Simulation summary

At the DFT (r2SCAN) level, CsFeO(SO4) (space group P21) shows a calculated direct band gap of 2.32 eV.
At the DFT (r2SCAN) level, gamma'-molybdenum monocarbide shows an elastic shear modulus of 224.3 GPa and a Young's modulus E of 558 GPa.
According to DFT (r2SCAN), Ce2MgB6C3 (space group P6/mmm) has a calculated electronic band gap of 0.00 eV.
At the constrained RPA (on r2SCAN's bands without spin) level, MgV2O5 (space group Cmcm) shows a ratio of the intersite electron-transfer energy cost to the hopping-induced orbital broadening of 3.58, a U/W (cRPA, frontier d bands) of 3.30 and a cRPA Hubbard U for the frontier d bands of 3.5 eV.
According to HSEsol, BaSrHg2O4 (space group P2/m) has a ΔEf of -1.72 eV/atom.
At the r2SCAN+rVV10 level, Tl2GdO2Cl (space group P-3m1) shows a ΔEf of -2.02 eV/atom.
At the DFT-PBE level, TlTaCl6 (space group R-3) shows a net magnetization of 0.00 μ_B/atom.
According to DFT-PBE, Sc3Al8Si (space group P4/mmm) has a net magnetization of 0.00 μ_B/atom.
According to DFT (r2SCAN), Th3Re5Si5 (space group Amm2) has a mean atomic volume of 18.8 Å3/atom.
At the DFT (r2SCAN) level, CdTi2S4 (space group Fd-3m) shows a mean atomic volume of 20.5 Å3/atom.
When KMnO4 (Pnma) is measured, the volume is 16.20 Å³/atom (diffraction). At the r2SCAN+rVV10 level, KMnO4 (potassium permanganate) (space group I41/a) shows a mean atomic volume of 15.2 Å3/atom.
According to r2SCAN+rVV10, FeTh2S5 (space group C2/c) has a largest local moment of 3.38 μ_B, a saturation magnetization of 0.00 T and a lowest energy among non-FM spin configurations, referenced to FM of -64 meV per magnetic atom.
According to DFT-PBE, CeIr3B2 (space group P6/mmm) has a net magnetization of 0.09 μ_B/atom.
According to DFT (r2SCAN), Cu2Be3Se4 (space group C2) has a density ρ of 5.02 g/cm3 and an atomization energy per atom of 3.82 eV/atom.
According to r2SCAN+rVV10, PdPt2Cl6 (space group P-1) has a ΔEf of -0.63 eV/atom.
According to hybrid DFT (HSE06), TlCaF3 (space group Pm-3m) has a calculated electronic band gap of 5.79 eV.
Experiment gives MgWO4 (P2/c) a formation enthalpy of -345.2 kcal/mol (298 K). According to DFT (r2SCAN), MgWO4 (magnesium tungstate) (space group F-43m) has a ΔEf of -2.55 eV/atom.
At the DFT-PBE level, GdMoO4 (space group P2/c) shows a largest local moment of 6.76 μ_B, a saturation magnetization of 0.92 T and an unsigned degree of spin polarisation at EF of 100 %.
At the HSEsol level, RbBiHf2O6 (space group Pmm2) shows a mean atomic volume of 14.0 Å3/atom.
At the DFT-PBEsol level, Na2Co3Ni9Ge4As3 (space group P-6) shows a net magnetization of 0.00 μ_B/atom.
At the r2SCAN+rVV10 level, PbThF6 (space group Pmma) shows a net magnetization of 0.00 μ_B/atom.
According to hybrid DFT (HSE06), CuGe4P3 (space group Pmm2) has a calculated electronic band gap of 0.00 eV.
At the DFT (r2SCAN) level, Li14Si3O13 (space group C2) shows a density ρ of 2.39 g/cm3, an energy relative to competing phases of 33 meV per atom and an atomization energy per atom of 4.90 eV/atom.
At the DFT-PBE level, CsNa2NbSe4 (space group I-42m) shows a density ρ of 3.54 g/cm3, an energy relative to competing phases of 3 meV per atom and an atomization energy per atom of 3.59 eV/atom.